compound & space group & case & experimental value & method & remark & result \\
\hline
GaTeCl & Pnnm & sheet, 2-layer stack & - & DFT (LDA) & - & E$_{vac}$ − E$_{CBM}$ 4.36 eV \\
CaH$_{2}$O$_{2}$ & P-3m1 & sheet, 1 monolayer & - & vdW-DF-cx & - & E$_{vac}$ − E$_{VBM}$ 4.96 eV \\
NiCuAl & Imm2 & - & - & PET-OMat-S (machine-learned potential) & without LO-TO splitting & highest-frequency Γ mode without LO–TO splitting 302 1/cm \\
TiVSi$_{4}$ (001) surface & P2/c & 8.1 Å slab & - & r2SCAN+rVV10 & doubtful: it includes the strain energy of another functional's geometry & specific surface energy 2.67 J m⁻² \\
MgZn$_{2}$Te$_{3}$ & P3m1 & - & - & SevenNet-0 (machine-learned potential) & - & formation energy per atom -0.63 eV atom⁻¹ \\
indium phosphide (InP) & P6$_{3}$/mmc & (10-10) surface plane, 13.4 Å slab & InP (F-43m): surface energy 0.86 J/m² (single crystal, (110) face, indentation bend fracture) & PET-OMat-S (machine-learned potential) & - & specific surface energy 0.52 J m⁻² \\
Cd$_{3}$WN$_{4}$ & Pmn2$_{1}$ & - & - & DFT (LDA) & doubtful: it includes the strain energy of another functional's geometry & formation energy per atom -0.36 eV atom⁻¹ \\
tetragonal yttrium dicarbide & I4/mmm & substitutional Ca on the Y site, 1 in every 8 substituted & - & DFT-PBEsol & - & ΔE$_{sub}$ 0.88 eV \\
YSc2InAlN5 & Imm2 & (010) surface, 6.9 Å film & - & DFT (r2SCAN) & - & specific surface energy 1.05 J m⁻² \\
Mn2STe & R3m & (11-20) surface, 6.3 Å film & - & DFT-PBE & - & work function Φ 4.95 eV \\
wurtzite GaAs & P63mc & (10-10) surface, 10.5 Å film & GaAs (zinc-blende, F-43m): surface energy 0.86 J/m² ((110) face) & DFT-PBE & - & specific surface energy 0.48 J m⁻² \\
SnGeSi & C2/m & (001) surface, 16.0 Å film, hydrogen-capped & - & DFT-PBE & - & theoretical energy band gap 0.65 eV \\
ordered W$_{0.25}$Mo$_{0.75}$O$_{3}$ & Pm & substitutional P on the O site (site 4 of 12), 2.08% P doping & - & DFT (LDA) & - & total spin moment per cell 1 Bohr magnetons; largest single-site spin moment (m$_{max}$) 0.500 Bohr magnetons \\
Hf$_{3}$Ge$_{3}$N$_{8}$ & Imm2 & substitutional C on the N site (next to 2 Ge and 2 Hf), 12.5% C doping & - & DFT (r2SCAN) & - & total spin moment per cell 1 Bohr magnetons; largest single-site spin moment (m$_{max}$) 0.382 Bohr magnetons \\
ordered Ta$_{0.5}$Nb$_{0.5}$As$_{0.5}$P$_{0.5}$ (100) surface & Imm2 & 10.1 Å slab & - & optB88-vdW & - & work function Φ 4.94 eV \\
γ-gallium selenide & - & sheet, 1 monolayer & - & PBE+D3(BJ) & - & harmonic average of the effective mass of holes over crystal directions 3.019 m_e \\
La$_{2}$Y$_{2}$ScAl$_{3}$O$_{12}$ & P-4 & - & - & DFT-PBEsol & doubtful: the cell and its end members may not have kept one structure & ΔH$_{mix}$ relative to LaYAl$_{2}$O$_{6}$ (I-42m) and LaYSc$_{2}$O$_{6}$ (I-42m) 6.934 meV/atom \\
4H-tin disulfide & P6$_{3}$mc & sheet, 5-layer stack & - & PBE+D3(BJ) & - & mean NN distance 2.580 Å; thickness between the outermost atoms 26.30 Å; average interlayer spacing 5.836 Å \\
osbornite (titanium nitride) & - & (001) surface plane, 10.6 Å slab & bulk TiN (rock-salt (B1), Fm-3m): band gap 0 eV (a metal, no gap) & PW91 & - & theoretical energy band gap 0.00 eV \\
GeSb$_{2}$S$_{2}$Te$_{2}$ & R3m & - & - & r2SCAN+rVV10 & - & harmonic average of the effective mass of holes over crystal directions 0.688 m_e \\
Ga$_{2}$NAs (11-20) surface & R3m & 3.6 Å slab & - & DFT-PBEsol & - & specific surface energy 0.26 J m⁻² \\
L10 PdAu & P4/mmm & - & - & DFT-PBEsol & - & volume 15.9 Å3/atom \\
YSc$_{2}$InGa$_{2}$N$_{6}$ & Cm & - & - & DFT (r2SCAN) & - & D$_{calc}$ 6.171 g/cc; mean NN distance 2.180 Å; lattice constant a 16.31 Å; b lattice parameter 3.184 Å; c-axis lattice parameter 5.662 Å; β angle of the conventional unit cell 108.8 deg \\
ordered Sc$_{0.8}$Al$_{0.2}$N (100) surface & C2/m & 18.0 Å slab & - & DFT-PBE & - & theoretical energy band gap 0.00 eV \\
ordered Mg$_{0.5}$Zn$_{0.5}$O (100) surface & Pmn2$_{1}$ & 5.0 Å slab & - & CHGNet 0.3.0+D3(BJ) (machine-learned potential) & - & specific surface energy 1.33 J m⁻² \\
cotunnite-type calcium hydride & Pnma & - & a = 5.925, b = 3.581, c = 6.776 Å (diffraction, on the paper's own axes), density 1.9 g/cm³ (298 K) & DFT (r2SCAN) & - & lattice constant a 5.895 Å; b lattice parameter 3.559 Å; c-axis lattice parameter 6.772 Å; D$_{calc}$ 1.968 g/cc; mean NN distance 2.290 Å; smallest interatomic separation 2.241 Å \\
Ti$_{2}$CoNiSi$_{2}$ (100) surface & Pmn2$_{1}$ & 3.7 Å slab & - & DFT-PBE & - & density of states within about 0.2 eV of the Fermi energy 0.889 states/eV per atom \\
tetragonal tungsten disilicide (001) surface & I4/mmm & 15.6 Å slab & - & PET-OMAD-S (machine-learned potential) & - & specific surface energy 2.47 J m⁻² \\
CuPt-ordered Ga$_{0.5}$Al$_{0.5}$As & R3m & - & - & PW91 & - & theoretical largest eigenvalue gap in the neighborhood of the Fermi level 0.831 eV; theoretical electronic gap between occupied and empty levels 0.831 eV \\
MoTaS$_{4}$ & P-6m2 & neutral interstitial H, 24-atom simulation cell, with respect to the elemental phases & - & DFT (LDA) & doubtful: it includes the strain energy of another functional's geometry & defect formation energy -0.24 eV \\
La$_{3}$Pt$_{2}$ & R-3 & - & - & DFT (r2SCAN) & - & density of states within about 0.4 eV of the Fermi energy 0.911 states/eV per atom \\
TiSn$_{2}$Se$_{6}$ & R-3 & neutral Ti-on-Sn antisite defect, 36-atom simulation cell, with respect to the elemental phases & - & optB88-vdW & doubtful: it includes the strain energy of another functional's geometry & defect formation energy -3.04 eV \\